Simulation summary

## Co3PdSi8 [Pmmm]
PET-OMat-S (machine-learned potential) results
energy of formation: -0.40 eV per atom

## TaAuN2 [R-3m]
PET-OMat-S (machine-learned potential) results
energy of formation: -0.50 eV per atom

## Mo6BC3 [Amm2]
PBEsol results
energy of formation: 0.05 eV per atom

## ZrSiO4 [I-4m2]
r2SCAN results
remark: doubtful: it includes the strain energy of another functional's geometry
energy of formation: -3.12 eV per atom
lab value: ZrSiO4 (zircon, I41/amd): formation enthalpy -2034.2 kJ/mol (298.15 K)

## Al2GaInO6 [Pm]
PBEsol+D3 results
remark: doubtful: it includes the strain energy of another functional's geometry
energy of formation: -2.19 eV per atom

## FeNbSb [F-43m]
MACE-MPA-0 (machine-learned potential) results
energy of formation: -0.34 eV per atom

## InAg [Fd-3m]
LDA results
energy of formation: 0.10 eV per atom

## AgNi [R-3m]
PBEsol results
energy of formation: 0.27 eV per atom

## BiInAu3Ag [P-6m2]
PBEsol results
remark: doubtful: it includes the strain energy of another functional's geometry
energy of formation: 0.06 eV per atom

## VAlGe2 [R3m]
PBEsol results
energy of formation: 0.12 eV per atom

## In2CdGeO6 [P-6m2]
LDA results
remark: doubtful: it includes the strain energy of another functional's geometry
energy of formation: -1.58 eV per atom

## AsNbO4 [Cmmm]
PBEsol results
energy of formation: -1.97 eV per atom

## ZrTiO4 [Cmmm]
PW91 results
energy of formation: -3.30 eV per atom
lab value: ZrTiO4 (orthorhombic alpha-PbO2 type, disordered, Pbcn): formation enthalpy -3.481 eV/atom (powder, 298 K, oxide-melt solution calorimetry with tabulated oxide enthalpies)

## MoTiHf2O8 [Cm]
r²SCAN+rVV10 results
remark: doubtful: it includes the strain energy of another functional's geometry
energy of formation: -3.20 eV per atom

## Al2Ga2SiO8 [C2/m]
r2SCAN results
energy of formation: -2.70 eV per atom

## Mn2Fe2PbO8 [P21/c]
PBE+U results
energy of formation: -1.62 eV per atom

## IrCoPt2Si8 [R3m]
PW91 results
remark: doubtful: it includes the strain energy of another functional's geometry
energy of formation: -0.39 eV per atom

## Ga2AsSb [P3m1]
PBE results
energy of formation: -0.22 eV per atom

## GaCuO2 [P4mm]
MACE-MPA-0 (machine-learned potential) results
remark: doubtful: it includes the strain energy of another functional's geometry
energy of formation: -0.92 eV per atom

## TiHfN2 [R3m]
PET-MAD-S 1.6 (machine-learned potential) results
energy of formation: -1.66 eV per atom

## NiPd2PtSi4 [Pm]
PET-OMat-S (machine-learned potential) results
energy of formation: -0.53 eV per atom

## Pb3SSeTe [Imm2]
PBE results
energy of formation: -0.47 eV per atom

## GeCSi2O8 [C2]
MACE-MPA-0 (machine-learned potential) results
energy of formation: -2.12 eV per atom

## B20 NiSi [P213]
optB86b-vdW results
energy of formation: -0.39 eV per atom
lab value: NiSi (Pnma): formation enthalpy -20.6 kcal/mol, or -0.447 eV/atom (298 K)